Calculated properties

Calculations on cubic GaSb (strained +4.5% in shear between [110] and [001]) with r2SCAN meta-GGA (remark: without LO-TO splitting) yield a highest-frequency Γ mode without LO–TO splitting of 228 cm⁻¹. As measured, unstrained GaSb (zinc blende, F-43m) has a highest zone-centre phonon of 225.6 cm⁻¹ (Raman scattering).
With r2SCAN meta-GGA, we obtain for rhombohedral LuGaCO in R-3m a conduction-band effective mass of 0.51 m_e.
With GGA-PBEsol, we obtain for tetragonal BeS in P42/mnm a calculated electronic band gap of 3.10 eV. When BeS (F-43m) is measured, the band gap is 5.5 eV.
With PET-MAD-S 1.6 (machine-learned potential), we obtain for GaInF4 in C2/c a volume per atom of 14.2 Å^3/atom.
With DFT-LDA, we obtain for orthorhombic TaNb2Cr2Mo in Cmmm (+2.4% biaxial strain parallel to (010)) a volume per atom of 15.1 Å^3/atom.
Calculations on trigonal Ga5AlP4As2 in P3m1 with r2SCAN meta-GGA yield a lowest optical-branch frequency at the BZ center (negative for an imaginary mode) of 44.97 cm⁻¹, a direction-averaged lattice contribution to the thermal conductivity at room temperature of 27.57 W/m-K, a phonon thermal conductivity perpendicular to the c-axis at room temperature of 33.09 W/m-K, a lattice thermal conductivity parallel to c (300 K) of 16.53 W/m-K and a directionally averaged lattice thermal conductivity at room temperature without isotope scattering of 28.29 W/m-K.
Calculations on Si3Al5 in Cmmm (on the lattice of Ga3Al5) with HSE06 hybrid DFT (remark: doubtful: it relaxed to a cell whose proportions differ from the given one's by over 8%) yield a calculated electronic band gap of 0.00 eV.
Calculations on antiperovskite Ti3InN (+4.5% strain applied along the [001] axis) with AM05 (remark: without LO-TO splitting) yield a highest-frequency Γ mode without LO–TO splitting of 635 cm⁻¹.